At the PET-OMAD-S (machine-learned potential) level, Mn (space group Fm-3m) shows an average volume per atom of 10 Å³ per atom. When Mn (I-43m) is measured, the volume is 12.21 Å³/atom (298 K, diffraction).
According to RPBE, SnS (space group P63/mmc) has an average volume per atom of 27 Å³ per atom. When SnS (Pnma) is measured, the volume is 24.54 Å³/atom (diffraction).
At the r²SCAN level, delafossite TaCuN2 (space group R-3m) shows an average volume per atom of 12 Å³ per atom. When TaCuN2 (R-3m) is measured, the volume is 12.38 Å³/atom (293 K, diffraction).
According to PBE+D3(BJ), W4SSe7 (space group Pm) (-0.5% biaxial strain in the (001) plane) has an average volume per atom of 19 Å³ per atom.
At the SevenNet-l3i5+D3(BJ) (machine-learned potential) level, TiSc2GeO7 (space group Cmc21) shows an average volume per atom of 11 Å³ per atom.
At the rev-vdW-DF2 level, GePbCSn (space group Pmm2) (at 4.5 gigapascals) shows an average volume per atom of 23 Å³ per atom.
According to GGA-PBEsol, Ta2HfC3 (space group C2/m) has an average volume per atom of 11 Å³ per atom.
At the GGA-PBE level, Ni3Cu3Sn2 (space group Amm2) (-3% biaxial strain in the (001) plane) shows an average volume per atom of 13 Å³ per atom.
At the PET-OMat-S (machine-learned potential) level, NbYBa2O6 (space group P4/mmm) (P4/mmm site ordering, fraction of unlike pairs = 33%) shows an average volume per atom of 16 Å³ per atom. In experiments on NbYBa2O6 (Fm-3m), the volume is 14.99 Å³/atom (diffraction).
According to r²SCAN, GaInCu2O4 (space group C2/m) (at 7.5 gigapascals) has an average volume per atom of 12 Å³ per atom.
According to r²SCAN, MoWN2 (space group P63/mmc) ((0001) in-plane biaxial strain of +1.5%) has an average volume per atom of 10 Å³ per atom.
According to GGA-PBE, ZrTiSi4 (space group Pmmn) (+3% biaxial strain in the (010) plane) has an average volume per atom of 16 Å³ per atom.
According to GGA-PBE, HgCdS2 (space group P3m1) (-1% [0001] uniaxial strain) has an average volume per atom of 27 Å³ per atom.
At the PET-MAD-S 1.6 (machine-learned potential) level, WC-type NbN ((0001) in-plane biaxial strain of -1.5%) shows an average volume per atom of 11 Å³ per atom. As measured, unstrained NbN (P-6m2) has a volume of 10.44 Å³/atom (diffraction).
According to rVV10, WTaSSe3 (space group P3m1) ((11-20) in-plane biaxial strain of -2.4%) has an average volume per atom of 20 Å³ per atom.
At the GGA-PBEsol level, tetragonal PbTiO3 (space group P4mm) (+4.5% uniaxial strain along [110]) shows an average volume per atom of 13 Å³ per atom. Experiment gives unstrained PbTiO3 (P4mm) a volume of 12.63 Å³/atom (diffraction).
At the GGA-PBEsol level, ZnCdTe2 (space group R3m) (at 2 gigapascals) shows an average volume per atom of 30 Å³ per atom.
At the r²SCAN level, Cd2ZnMg3S3Se3 (space group Cm) shows an average volume per atom of 25 Å³ per atom.
According to GFN1-xTB (tight binding), wurtzite GaN (space group P63mc) ((0001) in-plane biaxial strain of +2%) has an average volume per atom of 13 Å³ per atom. When unstrained GaN (P63mc) is measured, the volume is 11.52 Å³/atom (diffraction).
According to MACE-MPA-0 (machine-learned potential), CaTiCd4Sb4 (space group P2/m) has an average volume per atom of 27 Å³ per atom.
At the GFN1-xTB (tight binding) level, GaInPAs (space group R3m) (+0.75% [0001] uniaxial strain) shows an average volume per atom of 25 Å³ per atom.
At the PBE+D3 level, rutile-type ZnF2 (-3% [001] uniaxial strain) shows an average volume per atom of 12 Å³ per atom. When unstrained ZnF2 (P42/mnm) is measured, the volume is 11.56 Å³/atom (diffraction).
At the RPBE level, orthorhombic SnPd ((010) in-plane biaxial strain of +1%) shows an average volume per atom of 21 Å³ per atom. Experiment gives unstrained SnPd (Pnma) a volume of 18.74 Å³/atom (diffraction).
At the SevenNet-0 (machine-learned potential) level, Sn2NiAu2Pd3 (space group Pmm2) shows an average volume per atom of 17 Å³ per atom.
According to PET-OMAD-S (machine-learned potential), SnOS (space group P4/nmm) has an average volume per atom of 15 Å³ per atom.
According to GGA-PBEsol, GeSiN2O (space group Cc) has an average volume per atom of 13 Å³ per atom.
According to PET-OMat-S (machine-learned potential), Cd6S3Se2Te (space group P2/m) has an average volume per atom of 24 Å³ per atom.
At the GGA-PBEsol level, CdMnSeTe (space group Cm) (+1.5% uniaxial strain along [100]) shows an average volume per atom of 29 Å³ per atom.
According to GGA-PBE, InPS4 (space group I-4) (+1% uniaxial strain along [100]) has an average volume per atom of 26 Å³ per atom. As measured, unstrained InPS4 (I-4) has a volume of 23.87 Å³/atom (diffraction).
At the PBE+D3(BJ) level, Zn2Sn3CdO6 (space group P4mm) shows an average volume per atom of 16 Å³ per atom.
According to MACE-MPA-0 (machine-learned potential), Mn2AsCl (space group P3m1) (remark: not the ground state) has an average volume per atom of 25 Å³ per atom.
According to DFT-LDA, Hf3Si3N8 (space group Imm2) (at 8 gigapascals) has an average volume per atom of 10 Å³ per atom.